First-principles data

## TiVC2 (space group Imma)
DFT (r2SCAN) results
remark: doubtful: it includes the strain energy of another functional's geometry
configurational energy (R-3m ordering taken as zero): 12.96 meV/atom

## fcc titanium
DFT (r2SCAN) results
elastic stiffness coefficient c44: 64.61 GPa

## MgZn3O4 (space group #38), uniaxially strained by -2% along [010]
WC results
calculated E_gap: 1.2 eV
experimental value: MgZn3O4 (alloy, P63mc): band gap = 3.83 eV (film, optical absorption)

## lithium orthoarsenate (space group #31), (001) in-plane biaxial strain of +1.5%, no out-of-plane cell relaxation
DFT (PBE) results
mean nearest-neighbour distance: 1.826 Å
shortest Li–X distance (X in the first shell): 1.975 Å
distance from Li to its farthest first-shell neighbor: 2.066 Å